Simulation summary

Ba2Ag2Cu2Se3S [Cm]
functional: HSE
computed band gap: 1.96 eV

MgCu2SiSe4 [I-42m], (100)-oriented surface, 14.2-Å-thick slab
functional: r²SCAN
electron affinity χ: 4.74 eV

USi [Pnma], (010)-oriented surface, 7.0-Å-thick slab
functional: GGA-PBEsol
average nearest-neighbour interatomic distance: 2.442 Å
film thickness (nucleus to nucleus): 5.561 Å
minimum nearest-neighbour distance: 2.365 Å

In2Al2NP3 [P3m1], (11-20)-oriented surface, 7.7-Å-thick slab
functional: r²SCAN
surface energy per unit area: 0.72 J/m^2

Ba5Ta4O15 [P-3m1], niobium on the barium site (site 1 of 3), 1/5 substitution
functional: r²SCAN
remark: doubtful: the cell isn't fully relaxed
total spin moment per cell: 1 Bohr magnetons
largest local magnetic moment (spin contribution): 0.597 Bohr magnetons

Rb2AsP2 [Fmmm]
functional: r²SCAN
length of lattice vector a: 9.194 Å
b lattice parameter: 9.815 Å
lattice constant c: 14.78 Å

FeSi2 [P4/mmm], (001) surface, 20.4 Å film
functional: HSE
density of states within about 0.2 eV of the Fermi energy: 0.224 states/eV per atom

Ti6ZnBi [P-6m2], neutral titanium vacancy defect (site 2 of 2), 24-site supercell, all Δμ = 0 relative to the elemental phases
functional: r²SCAN
E_form: 1.45 eV

Mg4NiRhCo2Sb4 [I222]
functional: HSE
magnetization M: 0.29 Bohr magnetons per atom

TiTa2W5 [I4/mmm]
functional: r²SCAN
density of states within about 0.4 eV of the Fermi energy: 0.828 states/eV per atom

FeSi-type PtAl, gallium on the platinum site, 1/16 substitution
functional: r2SCAN+SOC
density of states within about 0.4 eV of the Fermi energy: 0.196 states/eV per atom

MgSn3Zn2O6 [Pmm2]
functional: vdW-DF-cx
computed max. energy gap near E_F: 0.625 eV
computed HOMO-LUMO gap: 0.625 eV

Zr2S3OI4 [P1]
functional: rev-vdW-DF2
atomic volume: 29.3 A^3/atom

ZrIBr2 [Amm2], chlorine on the iodine site, 1/8 substitution
functional: r2SCAN+D3(BJ)
computed max. energy gap near E_F: 1.122 eV
computed HOMO-LUMO gap: 0.308 eV

CuPd5AuSn [Amm2]
functional: DFT-LDA
remark: doubtful: it includes the strain energy of another functional's geometry
formation energy referenced to the P-6m2 phases of Cu6AuSn and Pd6AuSn: -42.65 meV per atom

CaZn2Bi2 [P-3m1]
functional: PET-OMat-S (machine-learned potential)
enthalpy of formation: -0.24 eV/atom

Sb2Se3 [P2_1/c], 2D slab, 1-layer
functional: TM
ionization potential (IP): 5.22 eV
experiment: Sb2Se3 (orthorhombic, Pbnm setting, Pnma): ionisation energy 5.13 eV ((100) face, XPS valence band edge and secondary electron cut-off)

Mg2SeI2 [R-3m], 2D slab, 1-layer
functional: r2SCAN+D3(BJ)
CBM effective mass: 0.32 m_e

TiTaO4 [P2/c], (001) surface, 10.0 Å film
functional: optB88-vdW
magnetization M: 0.14 Bohr magnetons per atom

MgTi3O6, (11-20)-cut slab, thickness t ≈ 8 Å (ordered-cell indices), N substitution at the outermost O sites
functional: GGA-PBEsol
computed band gap: 1.04 eV

AgGa2AsSe2 [I-4m2]
functional: GGA-PBEsol
minimum optical phonon frequency ω_min at the Γ point (imaginary modes negative): 35.05 cm^-1

Cs2PoAt6 [Fm-3m], (111) surface, 13.8 Å film
functional: HSE
average nearest-neighbour interatomic distance: 3.338 Å
film thickness (nucleus to nucleus): 10.68 Å
minimum nearest-neighbour distance: 3.081 Å

YOCl [R-3m], fluorine on the oxygen site, 1/8 substitution
functional: HSE06+D3
computed max. energy gap near E_F: 4.310 eV
computed HOMO-LUMO gap: 1.520 eV
total spin moment per cell: 1 Bohr magnetons
largest local magnetic moment (spin contribution): 0.108 Bohr magnetons

Sr2SnO4 [Cmce], (110)-oriented surface, 13.0-Å-thick slab
functional: DFT-LDA
electron affinity χ: 3.20 eV

TaSnPtS6, 2D slab
functional: r²SCAN
density of states within about 0.4 eV of the Fermi energy: 0.304 states/eV per atom

CaAl2Se4 [Cccm], neutral aluminum self-interstitial, 28-site supercell, all Δμ = 0 relative to the elemental phases
functional: GGA-PBEsol
E_form: 2.39 eV

ordered In0.875Al0.125N [P3m1], neutral indium vacancy defect (site 3 of 7), 48-site supercell, all Δμ = 0 relative to the elemental phases
functional: GGA-PBEsol
E_form: 6.57 eV

Sc3Zr3MnAs2 [P31m], neutral manganese-on-arsenic antisite, 27 atoms per supercell
functional: GGA-PBEsol
density of states within about 0.4 eV of the Fermi energy: 1.113 states/eV per atom
spin polarization around the Fermi energy: -1.32 %
total spin moment per cell: 1.598 Bohr magnetons
largest local magnetic moment (spin contribution): 2.720 Bohr magnetons

SrO6Cl2 [Fdd2], S substituting for Cl, 1 in 8
functional: MACE-MPA-0 (machine-learned potential)
energy of substitution: -3.95 eV

TaPdNiTe3 [P2_1/m]
functional: N12
computed band gap: 0.00 eV

Ta2WMoSe8 [P-6m2], neutral tantalum vacancy defect, 36 atoms per supercell
functional: HSE
density of states within about 0.4 eV of the Fermi energy: 0.284 states/eV per atom

scheelite-type BaMoO4 [I4_1/a], ruthenium on the molybdenum site, 1/8 substitution
functional: RS-DDH
computed HOMO-LUMO gap: 3.753 eV
total spin moment per cell: 2 Bohr magnetons
largest local magnetic moment (spin contribution): 0.973 Bohr magnetons